Simulation summary

Calculations on Hf$_3$Pt$_2$SSe$_9$ (P3m1, no. 156) (in the unit cell of Hf$_3$Zr$_2$SSe$_9$) with vdW-DF2 yield a calculated band gap of 0.67 eV.
With rev-vdW-DF2, we obtain for PtGe (platinum germanide) (Imm2, no. 44) (in the unit cell of SnGe) a density of states within about 0.4 eV of the Fermi level of 0.533 states/eV per atom.
Calculations on TiTaW$_4$ intermetallic (Cmmm, no. 65) with PBEsol+DMFT yield a largest lasting moment of a d shell in the paramagnet of 0.082 μB, a largest instantaneous moment of a d shell of 1.584 μB and a mass enhancement of the quasiparticles of 1.027.
With SCAN+rVV10, we obtain for Zr$_6$PtIn intermetallic (Pm-3, no. 200) a volume of 20.8 Å³ per atom.
With AM05, we obtain for CsNaSe (cesium sodium selenide) (P-6m2, no. 187) an electron effective mass of 0.26 electron masses.
With rSCAN, we obtain for As$_4$SeS$_3$Cl$_4$ (Cm, no. 8) an electron effective mass of 0.52 electron masses.
With r2SCAN, we obtain for TeSeO$_4$ (C222$_1$, no. 20) a formation energy of -0.84 eV per atom.
Calculations on LaYPt2 (Amm2) (+1.6% biaxial strain in the (001) plane, other dimensions held) with MACE-MPA-0 (machine-learned potential) yield an energy relative to the unstrained cell of 7.224 meV/atom and a mean in-plane stress, positive in tension of 2.898 GPa.
Calculations on Al$_2$SeSBr$_2$ (P-1, no. 2) with r2SCAN+D3(BJ) (remark: doubtful) yield a hole mass (harmonic mean over directions) of 1.159 m_e.
Calculations on TiNbWAl$_9$ intermetallic (Fmm2, no. 42) with PET-OMAD-S (machine-learned potential) yield a bulk modulus of 124 GPa.
With PBEsol, we obtain for Ca$_5$MgTe$_6$ (calcium magnesium telluride) (P31m, no. 157) an electron effective mass of 0.50 electron masses.
Calculations on LiMgLaPd2 (I-4m2) with PET-OMAD-S (machine-learned potential) yield an elastic constant C11 of 48.88 GPa, an elastic constant C12 of 86.06 GPa, an elastic constant C13 of 36.29 GPa, an elastic constant C33 of 124.1 GPa and an elastic constant C44 of 18.85 GPa.
Calculations on Ca$_2$HgSi (calcium mercury silicide) (Fm-3m, no. 225) with LDA yield a formation energy of -0.57 eV per atom.
With PET-OMAD-S (machine-learned potential), we obtain for ordered BeAs$_{0.5}$P$_{3.5}$ (P1, no. 1) a volume of 17.0 Å³ per atom.
Calculations on LiCa$_2$Mg$_3$Au$_6$ intermetallic (Cmmm, no. 65) with HSE03 (remark: doubtful: the cell and its end members may not have kept one structure) yield an energy of mixing from CaMgAu2 and LiMgAu2 in the P4/mmm structure of 19.16 meV/atom.
Measurements on Mg0.25Zn0.75Te (alloy, F-43m) find a band gap of 2.4 eV (UV-vis-NIR transmittance). With mBJ, we obtain for ordered Mg$_{0.25}$Zn$_{0.75}$Te (P-4m2, no. 115) a calculated smallest direct gap of 2.565 eV.
With HSE06, we obtain for ordered Sr$_{0.5}$Ca$_{0.5}$S (R-3m, no. 166) (biaxial ε$_∥$ = +3%, (10-10) plane) a calculated band gap of 3.37 eV.
Calculations on AuGaS$_2$ (gold gallium sulfide) (I-42m, no. 121) with r2SCAN yield a density of 5.747 g/cm³, a mean distance to the nearest neighbour of 2.309 Å, a lattice constant a of 5.388 Å, a lattice constant c of 13.17 Å and a mean distance from S to its 3 nearest neighbours of 2.342 Å.
With optB88-vdW, we obtain for Nb$_3$N (niobium nitride) (P-6m2, no. 187) a density of states within about 0.2 eV of the Fermi level of 0.746 states/eV per atom and a mean Fermi velocity of 3.930 10⁵ m/s.
When unstrained Bi2O2Se (I4/mmm) is measured, the volume is 18.49 Å³/atom (diffraction). With HISS, we obtain for Bi$_2$O$_2$Se (I4/mmm, no. 139) (biaxial ε$_∥$ = +3%, (100) plane) a volume of 18.9 Å³ per atom.
When YAg (Pm-3m) is measured, the volume is 23.70 Å³/atom (diffraction). Calculations on CsCl-type YAg with LDA yield a volume of 22.1 Å³ per atom.
Calculations on Ti$_3$Ir intermetallic (Fm-3m, no. 225) with HSE12s (remark: doubtful: the cells may be in different spin or electronic states, so their differences needn't come from the stated change) yield a density of states within about 0.2 eV of the Fermi level of 1.279 states/eV per atom and a mean Fermi velocity of 3.323 10⁵ m/s.
With PBEsol, we obtain for Mg$_3$AlGaO$_6$ (magnesium aluminum gallium oxide) (R3m, no. 160) a bulk modulus of 155 GPa.
With HSE06, we obtain for Cs4ZnAs2 (R-3m) a formation energy of -0.50 eV per atom.